Calculated properties

Compound, Symmetry, System, Functional, Remark, Result, experiment
HfIn2MgO6 (11-20), "P-3m1, #164", slab thickness = 3.5 Å, PBEsol, -, theoretical minimum direct energy gap 2.120 eV, -
C3MoSi2, "P3m1, #156", "antimony-for-silicon substitution (SbSi) (site 1 of 2), dopant: Sb, 12.5%", PBE, -, electronic density of states near the Fermi level (within about 0.4 eV) 0.380 states/eV per atom, -
cubic F2Sr (110), "Fm-3m, #225", slab thickness = 4.1 Å, PBEsol, -, ionization potential 7.09 eV, "F2Sr (Fm-3m): ionisation energy = 10.96 eV (printed as work function, Fermi energy plus half the gap)"
zinc-blende GaP, F-43m, "(110) surface, 5.8 Å film", PBE+D4, -, electron affinity (EA) 4.91 eV, "electron affinity = 3.74 eV ((110) face, photoemission ionisation energy less the band gap)"
BN, -, "silicon-for-boron substitution (SiB) in a sheet, in-plane biaxial strain ε = +1.6%, substitution fraction 1/16", LDA, -, total spin magnetic moment of the cell 1 μ_B; maximum site-projected spin moment 0.755 μ_B, -
B2ClLaO4, "P-1, #2", -, PBEsol, -, atomic volume 13.3 A^3/atom, volume = 13.53 Å³/atom (diffraction)
L10 NiFe, P4/mmm, "(101) surface, 4.1 Å film", PBE, -, electron work function 4.75 eV, -
CoGeNiSi (010), "Pmc2_1, #26", slab thickness = 17.7 Å, PBE, -, electronic density of states near the Fermi level (within about 0.2 eV) 0.377 states/eV per atom, -
AuRbS (100), "Cmcm, #63", slab thickness = 16.5 Å, SevenNet-l3i5 (machine-learned potential), -, surface energy γ 0.12 J m⁻², -
Al2CoNi2Ti (010), "Amm2, #38", slab thickness = 4.1 Å, PBEsol, -, theoretical band-gap energy 0.00 eV, -
KBa4Sb3O, I4/mcm, "neutral Ba interstitial, 36-atom cell", r²SCAN, -, theoretical largest Eg near the Fermi energy 0.790 eV; theoretical HOMO-LUMO energy gap ΔEHL 0.000 eV, -
GeIrNb (010), "Pnma, #62", slab thickness = 7.8 Å, PBE, -, electron work function 4.58 eV, -
Hf3N8Si3, "R3, #146", -, r²SCAN, doubtful: it includes the strain energy of another functional's geometry, E_f -1.32 eV per atom, -
Cd6S3SeTe2, "P3m1, #156", -, mBJ, -, theoretical largest Eg near the Fermi energy 1.126 eV; theoretical HOMO-LUMO energy gap ΔEHL 1.126 eV, -
GaIn3Se3Te, "P3m1, #156", "arsenic-for-selenium substitution (AsSe) (site 3 of 3), dopant: As, 8.33%", PBE+D3(BJ), -, theoretical HOMO-LUMO energy gap ΔEHL 0.000 eV, -
NaZnSb, P4/nmm, -, LDA (VWN), -, electronic density of states near the Fermi level (within about 0.2 eV) 0.133 states/eV per atom, -
B1 NZr (110), -, slab thickness = 11.4 Å, PBE, -, surface energy γ 2.57 J m⁻², -
GeNbSi3W, "Pm, #6", -, r²SCAN, -, electronic density of states near the Fermi level (within about 0.4 eV) 0.247 states/eV per atom, -
SnPtS4, C2/m, "sheet, 2 layers", PBE+D3(BJ), -, cleaving energy 0.40 J m⁻², -
WMo3Te8, Imm2, "neutral Te vacancy (site 3 of 4), 24-atom cell, from the pure elements", PET-OMAD-S (machine-learned potential), doubtful: it includes the strain energy of another functional's geometry, E_f 3.09 eV, -
Ge2SiN4, Pm, "neutral N vacancy (site 8 of 8), 28-atom cell", r2SCAN+D3(BJ), doubtful, total spin magnetic moment of the cell 0.417 μ_B; maximum site-projected spin moment 0.070 μ_B, -
WMoS2Se2, Pm, -, rev-vdW-DF2, -, shear modulus (VRH average) 38.42 GPa; Young's modulus (Voigt–Reuss–Hill average) 92.95 GPa; Hill-averaged Poisson ratio 0.210, -
Ti2CN, P4/mmm, "(110) surface, 10.7 Å film", optB88-vdW, doubtful: it includes the strain energy of another functional's geometry, surface energy γ 1.75 J m⁻², -
GaIn2Se3, "Cm, #8", "ultrathin sheet, 2 monolayers", LDA, doubtful, electron affinity (EA) 4.69 eV, -
OZn (10-10), -, slab thickness = 8.4 Å, PBE, -, electron affinity (EA) 4.74 eV, electron affinity = 4.6 eV ((10-10) face)
GaAs, R-3m, -, WC, doubtful: the gap is so narrow that the bands may be crossed or inverted, theoretical minimum direct energy gap 0.320 eV, "GaAs (cubic, F-43m): band gap = 1.4 eV (298 K)"
Al2C3Zr5, "C2/m, #12", "boron-for-carbon substitution (BC) (site 2 of 2), substitution level 1/9", PBE, doubtful: it includes the strain energy of another functional's geometry, energy of substitution 1.25 eV, -
As2BeGe (11-20), "R3m, #160", slab thickness = 9.7 Å, RPBE, -, electron affinity (EA) 4.71 eV, -
Ti2NbN3, I4/mmm, -, PBEsol, -, lattice constant a 3.024 angstrom; c-axis length 12.79 angstrom; ρ 6.553 g/cm3; mean nearest-neighbor separation 2.097 angstrom; closest atom–atom distance 2.077 angstrom, -
NaAgCl2, P2/m, "neutral Na vacancy (site 2 of 2), 24-atom cell, from the pure elements", PBE, -, E_f 3.52 eV, -
Si (111), -, 12.5-Å-thick slab passivated with hydrogen, rSCAN, -, ionization potential 4.98 eV, -
quaternary Heusler CoMnNiSn, -, "neutral nickel-on-manganese antisite (NiMn), vs. pure elements, 32 atoms/cell", PET-OMat-S (machine-learned potential), -, E_f 0.48 eV, -